{"compound": "ZrTiCo2Si2", "space_group": "Imma, No. 74", "method": "DFT-r2SCAN", "calculated energy gap [eV]": 0.00}
{"compound": "ordered Zn0.25Hg0.75Te", "space_group": "R3m, No. 160", "method": "DFT-HSE06", "calculated energy gap [eV]": 0.29}
{"compound": "Ni2CuAuSn8", "space_group": "I4/mmm, No. 139", "method": "DFT-HSE06", "calculated energy gap [eV]": 0.00}
{"compound": "BeCd2ZnSe4", "space_group": "R3m, No. 160", "system": "with the lattice vectors of BeCd2ZnS4", "method": "HISS", "calculated energy gap [eV]": 2.62}
{"compound": "InGa2Al2As5", "space_group": "I-4m2, No. 119", "system": "uniaxial [110] strain of +3%, laterally clamped", "method": "optB88-vdW", "calculated energy gap [eV]": 0.29}
{"compound": "CaTl2O2", "space_group": "R-3m, No. 166", "method": "HSE06+D3(BJ)", "calculated energy gap [eV]": 2.29}
{"compound": "KLiBeTe2", "space_group": "P3m1", "method": "LAK", "calculated energy gap [eV]": 2.06}
{"compound": "Ta2ZrMoP4", "space_group": "P3m1, No. 156", "method": "DFT-HSE06", "calculated energy gap [eV]": 0.00}
{"compound": "hcp Ag", "space_group": "P6_3/mmc, No. 194", "system": "+1% (11-20) biaxial strain", "method": "v2-sregTM", "calculated energy gap [eV]": 0.00, "measured": "unstrained Ag (phase not stated): band gap = 0 eV (a metal, no gap)"}
{"compound": "Cr2FeAl", "space_group": "Pmmm, No. 47", "system": "(001) in-plane biaxial strain of +2.4%, no out-of-plane cell relaxation", "method": "PBEsol+DMFT", "calculated energy gap [eV]": 0.00}
{"compound": "RuRhAu2", "space_group": "I-4m2, No. 119", "method": "DFT-HSE06", "calculated energy gap [eV]": 0.00}
{"compound": "ScAgZnAl", "space_group": "F-43m, No. 216", "system": "+3% (001) biaxial strain", "method": "OFR2", "calculated energy gap [eV]": 0.00}
{"compound": "Sr3La4O9", "space_group": "R3, No. 146", "method": "AM05", "calculated energy gap [eV]": 3.18}
{"compound": "BaSrZn2Si2", "space_group": "P-3m1, No. 164", "method": "HSE12", "calculated energy gap [eV]": 0.00}
{"compound": "SrAl", "space_group": "Pm-3m, No. 221", "method": "DFT-PBEsol", "calculated energy gap [eV]": 0.00}
{"compound": "Ag2B2TeS2Se", "space_group": "C2, No. 5", "system": "+2.4% (001) biaxial strain", "method": "GLLB-SC", "calculated energy gap [eV]": 2.06}
{"compound": "ordered In0.5Al0.5Bi", "space_group": "I-42d, No. 122", "method": "GAM", "calculated energy gap [eV]": 0.00}
{"compound": "Lu4S2TeSeH4", "space_group": "C2/m, No. 12", "method": "WC", "calculated energy gap [eV]": 1.73}
{"compound": "ZrMo", "space_group": "P4/nmm, No. 129", "method": "HSE03", "calculated energy gap [eV]": 0.00}
{"compound": "Ti3N4", "space_group": "I-43d", "system": "on the lattice of Zr3N4", "method": "DFT (LDA)", "calculated energy gap [eV]": 0.32, "measured": "unstrained Ti3N4 (phase not stated): optical gap = 0.93 eV"}
{"compound": "CsRb2MgI5", "space_group": "Immm", "method": "DFT (LDA)", "calculated energy gap [eV]": 2.72}
{"compound": "CdSbO2F", "space_group": "P2_1/m, No. 11", "system": "+0.5% (100) biaxial strain", "method": "r²SCAN+D3(BJ)", "calculated energy gap [eV]": 2.56}
{"compound": "CsRbV2N4", "space_group": "F-43m, No. 216", "method": "DFT-HSE06", "calculated energy gap [eV]": 1.27}
{"compound": "BaLaZn4", "space_group": "P6/mmm, No. 191", "method": "DFT-PBEsol", "calculated energy gap [eV]": 0.00}
{"compound": "HfNb5Pd2", "space_group": "Immm, No. 71", "system": "+2% (100) biaxial strain", "method": "WC", "calculated energy gap [eV]": 0.00}
{"compound": "InGaPAs", "space_group": "Pmm2, No. 25", "system": "-2.4% [001] uniaxial strain", "method": "DFT (LDA)", "calculated energy gap [eV]": 0.39}
{"compound": "K2LiP", "space_group": "R3m, No. 160", "method": "DFT-PBEsol", "remark": "doubtful: two programs disagree under PBEsol", "calculated energy gap [eV]": 0.34}
{"compound": "Ag2Zn2TeO6", "space_group": "C2/m", "method": "TPSSh", "calculated energy gap [eV]": 1.46}
{"compound": "InGa3P3As", "space_group": "Amm2, No. 38", "method": "DFT (LDA)", "calculated energy gap [eV]": 0.71}
{"compound": "β-BeO", "method": "PBEsol+D3(BJ)", "calculated energy gap [eV]": 7.07, "measured": "BeO (P63mc): band gap = 10.6 eV"}
{"compound": "Mg2Cd2HgSe5", "space_group": "Imm2, No. 44", "method": "r²SCAN+SOC", "calculated energy gap [eV]": 1.35}
{"compound": "Au", "space_group": "Fm-3m", "system": "+3% biaxial strain in the (111) plane, other dimensions held", "method": "DFT-HSE06", "calculated energy gap [eV]": 0.00, "measured": "unstrained Au (Fm-3m): band gap = 0 eV (a metal, no gap)"}